First-principles data

compound; space group; case; method; remark; result; observed
α-PbO2-type tin(IV) oxide; -; -2% biaxial strain in the (010) plane; HSE06@PBE; -; computed smallest valence-to-conduction band gap at the same k-point 3.236 eV; SnO2 (Pbcn): band gap = 3.74 eV (film, optical transmission)
GeSi5N8; I-4; +1.5% biaxial strain in the (001) plane; GGA-PBE; -; mean biaxial stress (tension positive) 5.192 GPa; -
beta-gallium mononitride; -; +3% biaxial strain in the (110) plane; r²SCAN; -; "direction-averaged hole mass mh (harmonic mean) 0.353 m_e; strain energy 26.23 meV/atom; mean biaxial stress (tension positive) 11.86 GPa"; unstrained GaN (wurtzite, P63mc): hole mass = 0.8 m_e (approximate)
trigonal Li₂ClBr; P3m1; +2% biaxial strain in the (0001) plane; GGA-PBEsol; -; strain perpendicular to the (0001) plane -2.339 %; -
zinc-blende SiGe; -; -; MS2; -; average electron effective mass 0.27 m_e; -
WC-type NbN; P-6m2; -0.8% biaxial strain in the (10-10) plane; PET-OMat-S (machine-learned potential); without LO-TO splitting; highest Γ-point phonon frequency 548 cm⁻¹; -
tetragonal SnMgO₂; P4mm; -; PBE+D3(BJ); doubtful; direction-averaged hole mass mh (harmonic mean) 1.688 m_e; -
β-trisilicon tetranitride; -; -; GLLB-SC; -; average electron effective mass 0.42 m_e; Si3N4 (amorphous): electron mass = 0.5 m_e (film, approximate value)